Simulation summary

Li2GeO3 (lithium metagermanate) (Cmc2_1, no. 36) by r2SCAN -> G_iso 44.9 GPa, orientation-averaged Young's modulus 112 GPa, Poisson coefficient ν in the isotropic approximation 0.252, elastic modulus C11 135 GPa, elastic modulus C12 46.7 GPa, elastic modulus C13 48.8 GPa
BiCu3S3 (P212121) by revPBE+D3 (remark: it relaxed far from the starting structure) -> formation enthalpy -0.2 eV atom⁻¹ [experiment: formation enthalpy -209.9 kJ/mol, or -0.3108 eV/atom (powder, 298 K, EMF with solid electrolyte)]
Mn2CaO4 (Pbcm, no. 57) by r2SCANh -> calculated bandgap energy 3.1 eV
beta-strontium carbodiimide (R-3m, no. 166) by LDA -> V/N 16 Å³ per atom [experiment: volume 17.12 Å³/atom (293 K, diffraction)]